{"formula": "Zr4C2SbS", "sg": "No. 187", "xc": "r2SCAN meta-GGA", "volume [Å3/atom]": 16.8}
{"formula": "hexagonal niobium disilicide", "case": "under biaxial strain of -1.5% in the (10-10) plane", "xc": "PET-OMat-S (machine-learned potential)", "volume [Å3/atom]": 14.5, "expt.": "unstrained NbSi2 (P6222): volume = 14.60 Å³/atom (diffraction)"}